Q: What does PET-OMat-S (machine-learned potential) give for Mo2Ti2Si3Ge in Pm, No. 6?
A: The lowest optical phonon at the zone centre (negative if imaginary) is 82.87 cm⁻¹.

Q: What does WC give for InGaAl2AsP2Sb in Pm, No. 6 (+1.5% shear strain between [001] and [010])?
A: The calculated smallest direct gap is 0.240 eV.

Q: What does DFT-r2SCAN give for WC-type NbN?
A: The elastic constant C33 is 809.1 GPa, the elastic constant C44 is 226.6 GPa, the Poisson's ratio (Hill average) is 0.222, the longitudinal speed of sound in a polycrystal is 8.807 km/s, the transverse speed of sound in a polycrystal is 5.266 km/s and the elastic Debye temperature is 783.5 K.
Experimentally, NbN (hexagonal epsilon-NbN, P63/mmc) has a Poisson's ratio of 0.272 (ceramic, 300 K, ultrasonic interferometry), a longitudinal speed of sound of 8.77 km/s (ceramic, 300 K, ultrasonic interferometry) and a transverse speed of sound of 4.91 km/s (ceramic, 300 K, ultrasonic interferometry). Experimentally, NbN (phase not stated) has a Debye temperature of 309 K.

Q: What does DFT-PBEsol give for ordered CdS0.2Te0.8 in R3m, No. 160 (remark: doubtful: the gap is so narrow that the bands may be inverted)?
A: The electron effective mass is 0.05 electron masses.

Task: estimate the MACE-MPA-0 (machine-learned potential) result for WMoIr3Al7 in P312, No. 149.
Answer: elastic constant C44 72.56 GPa, Poisson's ratio (Hill average) 0.325, longitudinal speed of sound in a polycrystal 5.182 km/s, transverse speed of sound in a polycrystal 2.639 km/s and elastic Debye temperature 359.5 K

Task: estimate the DFT-r2SCAN result for In2AuSb in F-43m, No. 216.
Answer: volume 24.4 Å³ per atom

Task: estimate the PET-OMat-S (machine-learned potential) result for ordered Si0.5Ge0.5 in R-3m, No. 166 (+1% uniaxial strain along [11-20]).
Answer: energy relative to the unstrained cell 0.856 meV/atom and uniaxial stress, positive in tension 1.292 GPa

Q: What does SevenNet-0 (machine-learned potential) give for Ru9Rh in P-6m2, No. 187?
A: The volume is 14.0 Å³ per atom.

Task: estimate the DFT-PBE result for Mg3CoAl9Si5 in P-62m, No. 189.
Answer: magnetic moment 0.00 μB per atom

Q: What does DFT-PBE give for Mg2PCl in R3m, No. 160 (-1.2% biaxial strain in the (0001) plane)?
A: The energy relative to the unstrained cell is 2.294 meV/atom and the mean in-plane stress, positive in tension is -1.185 GPa.

Q: What does PET-OMat-S (machine-learned potential) give for ordered GaP0.2As0.8 in I-4, No. 82?
A: The elastic constant C44 is 51.22 GPa, the Poisson's ratio (Hill average) is 0.237, the Vickers hardness (empirical estimate) is 6.071 GPa, the longitudinal speed of sound in a polycrystal is 4.896 km/s, the transverse speed of sound in a polycrystal is 2.875 km/s and the elastic Debye temperature is 332.7 K.

Task: estimate the PET-OMat-S (machine-learned potential) result for Ru2PtNi in P4/mmm, No. 123 (-2.4% uniaxial strain along [100]).
Answer: energy relative to the unstrained cell 6.237 meV/atom and uniaxial stress, positive in tension -6.068 GPa

Q: What does DFT-PBEsol give for B11 TiAg in P4/nmm?
A: The lowest optical phonon at the zone centre (negative if imaginary) is 97.82 cm⁻¹.

Q: What does SCAN give for CrNbC in P2/m?
A: The density of states within about 0.2 eV of the Fermi level is 0.575 states/eV per atom.

Task: estimate the r2SCAN+rVV10 result for Ag2Cl in P-3m1, No. 164.
Answer: volume 18.9 Å³ per atom

Task: estimate the SCAN result for WAg in Pm-3m, No. 221 (remark: doubtful: it includes the strain energy of another functional's geometry).
Answer: formation energy 1.34 eV per atom

Q: What does DFT-PBE give for MgZnO2 in Cm?
A: The lattice constant a is 11.87 Å, the lattice constant b is 3.303 Å, the lattice constant c is 5.677 Å, the density is 4.117 g/cm³, the mean distance to the nearest neighbour is 1.989 Å and the β of the conventional cell is 118.1 °.

Q: What does DFT-HSE06 give for LiFeN in P63mc (-0.75% uniaxial strain along [0001])?
A: The calculated smallest direct gap is 1.512 eV.

Task: estimate the rSCAN result for Ag3PO4 in P-43n (remark: doubtful: it includes the strain energy of another functional's geometry).
Answer: formation energy -1.26 eV per atom
Experimentally, Ag3PO4 (P-43n) has a formation enthalpy of -1005 kJ/mol, or -1.302 eV/atom (298 K).

Task: estimate the DFT-PBE result for TiNbN2 in P4/mmm, No. 123 (remark: doubtful).
Answer: mean Fermi velocity 7.620 10⁵ m/s

Q: What does DFT-PBE give for BaPr2FeS5 in I4/mcm, No. 140?
A: The lattice constant a is 7.935 Å and the lattice constant c is 13.50 Å.

Task: estimate the DFT-PBEsol result for Ti4Nb4Si5Ge3 in Pm, No. 6 (-1.5% uniaxial strain along [100]).
Answer: lattice constant a 8.672 Å, lattice constant b 3.568 Å, lattice constant c 8.879 Å, density 6.248 g/cm³, mean distance to the nearest neighbour 2.568 Å and shortest distance from Ge to its first shell of neighbours 2.527 Å

Q: What does DFT-PBEsol give for CoNi3Ge2Si2 in Pm?
A: The lattice constant a is 5.291 Å, the lattice constant b is 3.259 Å, the lattice constant c is 5.721 Å, the density is 7.345 g/cm³, the mean distance to the nearest neighbour is 2.288 Å and the β of the conventional cell is 90.06 °.

Q: What does DFT (LDA) give for La2CoP2Se in P-6m2 (remark: doubtful: it includes the strain energy of another functional's geometry)?
A: The formation energy is -0.60 eV per atom.